Computed values

zirconium ruthenium phosphide (ZrRuP) [#62] was studied in r²SCAN, where its average volume per atom equals 15.3 Å³ per atom.

the cesium magnesium manganese telluride Cs2MgMn2Te4 [#134] was studied in r²SCAN, where its average volume per atom equals 36.5 Å³ per atom.

Within r²SCAN, Heusler Rh2NiSn is found to have an average volume per atom of 14.5 Å³ per atom. Experiment gives it a volume of 14.44 Å³/atom (diffraction).

Within r2SCAN+rVV10, Cu1 Fe1 I1 Se1 [#156] is found to have an average volume per atom of 24.1 Å³ per atom.